[SevenNet-0 (machine-learned potential)] Sr4SnGeO8 (#12): lowest optical phonon at the zone centre (negative if imaginary) = 41.83 cm⁻¹
[r²SCAN] In2Ga4PBi5 (#156): formation energy = -0.05 eV per atom
[HSE12s+SOC] Cs2Al2P2S (#12): lowest optical phonon at the zone centre (negative if imaginary) = 49.98 cm⁻¹
[DFT-LDA] Zr4N3O (Cmmm): formation energy = -2.38 eV per atom
[r²SCAN] In3Ga2P2Sb3 (#5), +1.6% equibiaxial strain in (010): calculated smallest direct gap = 0.403 eV
[r²SCAN] Mg3ZnGe2O8 (P-3m1): volume = 11.0 Å³ per atom
[r²SCAN] Mg4Se7O (#146): mean electron effective mass = 0.62 electron masses
[LMBJ] GaAl2As3 (Cmc21), on the lattice of GaAl2P3: calculated band gap = 2.06 eV
[PET-OMAD-S (machine-learned potential)] Co2N (Pnnm): volume = 8.8 Å³ per atom [measured: volume 9.52 Å³/atom (diffraction)]
[MS-B86bl] WTi2O6 (#5): calculated band gap = 0.00 eV
[PET-OMat-S (machine-learned potential)] SnGeSi4 (Imm2): shear modulus (Hill average) = 44.79 GPa, Young's modulus (Hill average) = 110.7 GPa, Poisson's ratio (Hill average) = 0.236, Vickers hardness (empirical estimate) = 6.764 GPa, longitudinal speed of sound in a polycrystal = 5.983 km/s, transverse speed of sound in a polycrystal = 3.517 km/s
[r2SCAN+rVV10] Sc2NiZn (Amm2): volume = 17.5 Å³ per atom
[PET-OMAD-S+D3(BJ) (machine-learned potential)] Ag2Hg2P2Se5S3 (#1): formation energy = -0.17 eV per atom
[rVV10] Sb4S4I3Cl (#8): formation energy = -0.55 eV per atom
[HSE] Nb2AlSiGe (#44): lowest optical phonon at the zone centre (negative if imaginary) = 94.21 cm⁻¹
[GGA-PBEsol] ScBiS3 (#161): elastic Debye temperature = 261.8 K
[PET-OMat-S (machine-learned potential)] CuGeBi (#216): lowest optical phonon at the zone centre (negative if imaginary) = 63.65 cm⁻¹
[GGA-PBEsol] CaScCu2Pb2 (P-3m1), +0.5% biaxial strain in the (0001) plane: density of states within about 0.2 eV of the Fermi level = 0.481 states/eV per atom, mean in-plane stress, positive in tension = 0.504 GPa
[AM05] ScTiMn4 (#216) (remark: doubtful): net magnetic moment = 0.57 μB per atom
[GGA-PBEsol] Cs4ZnSb2 (#166): volume = 50.8 Å³ per atom
[MACE-MPA-0+D3(BJ) (machine-learned potential)] Lu2SSeH2 (#164): shear modulus (Hill average) = 76.25 GPa, Young's modulus (Hill average) = 182.1 GPa, elastic constant C11 = 209.4 GPa, elastic constant C12 = 57.31 GPa, elastic constant C13 = 45.56 GPa, elastic constant C33 = 180.2 GPa
[HSE] Cd3SSeTe (Imm2): calculated band gap = 1.39 eV
[r2SCAN+rVV10] SrAl2Ga2S7 (#2) (remark: doubtful): hole mass (harmonic mean over directions) = 1.088 m_e
[r²SCAN] CdZn3SSe3 (#8): hole mass (harmonic mean over directions) = 0.324 m_e